Simulation summary

Compound, Space group, System, Method, Remark, Result, measured
Ag2ReI6, R-3, -, r2SCAN+rVV10, -, computed minimum direct band gap 0.90 eV, -
tetragonal TiOS, No. 129, -, r2SCAN+rVV10, -, magnetic moment 0.00 Bohr magnetons per atom, -
MgAl2S4, P3m1, no spin, r2SCAN, -, mass per unit volume 2.41 g/cc; cohesive energy 4.31 eV/atom, -
orthorhombic SrFe2OS2, No. 59, -, r2SCAN, -, computed energy band gap 0.51 eV, -
rhombohedral Tl2Sr(SeO4)2, No. 166, -, r2SCAN, -, mass per unit volume 6.11 g/cc; energy relative to competing phases -2 meV per atom; cohesive energy 3.94 eV/atom, -
orthorhombic Bi2NbBr2, No. 71, -, PBE, -, computed energy band gap 0.00 eV, -
orthorhombic CaNb3O6, No. 71, -, PBEsol, -, formation energy -2.71 eV/atom, -
Ba3HgTa2O9, P-3m1, -, an optimally tuned hybrid with spin-orbit coupling, -, computed energy band gap 5.06 eV, -
hexagonal LiSrAs, No. 194, non-spin-polarized, r2SCAN, -, elastic shear modulus 36 GPa; Young's modulus 85 GPa, -
Pt2Te3, Immm, no spin, optB86b-vdW, -, average volume per atom 25.0 Å3/atom, Pt2Te3 (R-3m): volume 23.54 Å³/atom (diffraction)
rhombohedral Tb3ScS6, No. 146, -, HSE06, 4f levels left out, computed energy band gap 3.10 eV, -
rhombohedral AsCl6, No. 166, -, r2SCAN+D4, -, magnetic moment 0.00 Bohr magnetons per atom, -
triclinic Be3H4ClF, No. 1, -, HSE06, -, computed minimum direct band gap 6.99 eV; mass per unit volume 1.26 g/cc, -
orthorhombic CsBaTaO4, No. 62, -, HSEsol, -, computed minimum direct band gap 5.99 eV; mass per unit volume 6.28 g/cc, -
TiGeO4, Cmmm, -, r2SCAN, -, mass per unit volume 5.17 g/cc; energy relative to competing phases 15 meV per atom; cohesive energy 5.88 eV/atom, -
rhombohedral KAsF6, No. 148, -, DD-r2SCANH with spin-orbit coupling, -, DD-r²SCANH E_g(min. direct) − E_g(fundamental) 0.00 eV, -
tetragonal LiCuFe2Te4, No. 121, -, HSE06, -, electronic band gap at the HSE06 level 1.19 eV, -
CuMnTe2, Pca21, -, r2SCAN, -, magnetic moment 1.00 Bohr magnetons per atom, -
monoclinic BaS2, No. 15, -, r2SCAN, -, average volume per atom 29.8 Å3/atom, volume 29.04 Å³/atom (diffraction)
monoclinic CaGeSiO5, No. 15, -, r2SCAN, -, bulk modulus 157 GPa, -
NiTcO3, R-3, -, r2SCAN+U, -, formation energy -1.48 eV/atom, -
rhombohedral Ag2TcBr6, No. 148, -, r2SCAN+rVV10, -, average volume per atom 26.6 Å3/atom, -
orthorhombic LaLuSc2O6, No. 26, -, r2SCAN, -, magnetic moment 0.00 Bohr magnetons per atom, -
orthorhombic YAcS3, No. 63, -, r2SCAN, -, mass per unit volume 5.32 g/cc; energy relative to competing phases -6 meV per atom; cohesive energy 5.80 eV/atom, -